Simulation summary

Ti (P6/mmm), +1.2% uniaxial strain along [1-100] / HSE06 / mean Fermi velocity ⟨v_F⟩: 2.209 10⁵ m/s / strain energy per atom: 1.243 meV per atom / uniaxial stress (+ tensile, − compressive): 2.200 GPa
MoWTa2N4 (No. 38) / rev-vdW-DF2 / electronic DOS in a window of about ±0.2 eV centered on the Fermi energy: 0.408 states/eV per atom
GaIr2TiLa (No. 119) / HSE06 / softest optical mode frequency at q = 0 (negative if unstable): 86.05 1/cm
W3MoSe8 (P-6m2), +2.4% biaxial strain in the (0001) plane, other dimensions held / GFN1-xTB (tight binding) (remark: doubtful: it relaxed to a cell whose proportions differ from the given one's by over 8%) / theoretical direct gap E_g,dir: 1.068 eV
LiRu2B2 (P4/mbm) / PBEsol / elastic constant C33: 584.4 GPa / elastic constant C44: 170.4 GPa / ν_H: 0.269 / polycrystalline longitudinal sound velocity: 7.358 km/s / speed of sound (shear waves, polycrystal): 4.138 km/s / Θ_D (elastic): 648.1 K
Ta5Nb3Au2 (Amm2) / PET-OMat-S (machine-learned potential) / Hill-averaged shear modulus G_H: 42.25 GPa / Young's modulus (Voigt–Reuss–Hill average): 117.4 GPa / Γ-point frequency of the computational cell's topmost phonon branch: 203.8 1/cm / ΔH_mix relative to Ta4Au (Fmmm) and Nb4Au (Fmmm): -4.154 meV per atom / ν_H: 0.389 / polycrystalline longitudinal sound velocity: 4.009 km/s
GaFe (No. 221) / PBEsol / atomic volume: 12 Å³/atom [lab value: GaFe (R-3m): volume 13.33 Å³/atom (diffraction)]
SrBaAsBr (No. 160) / r2SCAN+D3(BJ)-ATM / orientationally averaged electronic relative permittivity ε_r,∞: 5.290 / orientationally averaged refractive index in the long-wavelength limit: 2.300
SnSi3 (No. 59), at the lattice parameters of GeSi3 / r2SCAN (remark: doubtful) / softest optical mode frequency at q = 0 (negative if unstable): 45.30 1/cm
InCaGeH (No. 156) / rSCAN / theoretical direct gap E_g,dir: 1.351 eV
PbCaSSe (No. 160) / PET-OMAD-S (machine-learned potential) / elastic constant C44: 41.38 GPa / ν_H: 0.269 / polycrystalline longitudinal sound velocity: 3.901 km/s / speed of sound (shear waves, polycrystal): 2.192 km/s / Θ_D (elastic): 246.2 K
Ta2SrBaO6 (No. 123), applied [001]–[110] shear of +1.2% / PBEsol / theoretical band-gap energy: 0.0 eV
ThCr2Si2-type BaRh2As2 (I4/mmm) / SevenNet-l3i5 (machine-learned potential) (remark: without LO-TO splitting) / highest Γ-point phonon frequency: 232 1/cm
beta-PbO2 (P42/mnm), -1.2% biaxial strain in the (100) plane / PBEsol / cell length c: 3.373 Å / ρ_calc: 9.378 g/cm3 / ⟨d_NN⟩: 2.174 Å / minimum distance from O to its nearest neighbors: 2.174 Å / d_max from O to its first coordination shell: 2.185 Å / out-of-plane strain normal to (100): 1.743 % [lab value: unstrained PbO2 (plattnerite, P42/mnm): density 9.64 g/cm³; unstrained PbO2 (rutile, P42/mnm): a = 4.946, c = 3.379 Å]
La2CuN2 (No. 139) / PET-MAD-S 1.6 (machine-learned potential) / softest optical mode frequency at q = 0 (negative if unstable): 107.8 1/cm
Cs2SnBrCl3I2 (Fmm2), +3% biaxial strain in the (100) plane / r2SCAN (remark: without LO-TO splitting) / highest Γ-point phonon frequency: 274 1/cm
Ba4Sb3AsO14 (No. 12) / HSE06 (remark: doubtful: it includes the strain energy of another functional's geometry) / ΔH_mix relative to Ba2Sb2O7 (Imma) and Ba2As2O7 (Imma): -9.057 meV per atom
Sc2SnN (Immm) / r2SCAN / softest optical mode frequency at q = 0 (negative if unstable): -40.78 1/cm
TaZr3N4 (No. 25) / PBEsol / ΔH_f: -1.7 eV per atom
AlZnNi3Y (No. 10) / BLYP / electronic DOS in a window of about ±0.2 eV centered on the Fermi energy: 0.693 states/eV per atom
Ag2Sn3 (P-3m1), on the lattice of Ag2In3 / PBEsol / electronic DOS in a window of about ±0.2 eV centered on the Fermi energy: 0.420 states/eV per atom
K4SiCN4 (No. 12) / r2SCAN / ρ_calc: 2.097 g/cm3 / ⟨d_NN⟩: 1.953 Å / cell parameter a: 12.12 Å / lattice parameter b: 5.774 Å / cell length c: 5.752 Å / lattice angle β of the conventional cell: 96.53 °
CsCl-type AlRh, uniaxial strain ε = -1% along [110] / LDA (VWN) / electronic DOS in a window of about ±0.2 eV centered on the Fermi energy: 0.310 states/eV per atom / mean Fermi velocity ⟨v_F⟩: 5.252 10⁵ m/s
Zr4PdHg (P4/mmm) / LDA (remark: without LO-TO splitting) / highest Γ-point phonon frequency: 226 1/cm